## Ge3Si (space group R3m)
PBEsol results
calculated direct gap E_g,dir: 0.339 eV

## In2GaAlN4 (space group P3m1), -1% biaxial strain in the (0001) plane
GW (G0W0 from PBEsol) results
calculated direct gap E_g,dir: 1.082 eV

## InGaP2 (space group P3m1)
GW (G0W0 from PBE) results
calculated direct gap E_g,dir: 1.380 eV
measured: InGaP2 (alloy, F-43m): band gap 1.9 eV (295 K)

## Ga2AlP3 (space group I-4m2), -2.4% biaxial strain in the (001) plane, other dimensions held
HSE06@PBE results
calculated direct gap E_g,dir: 2.583 eV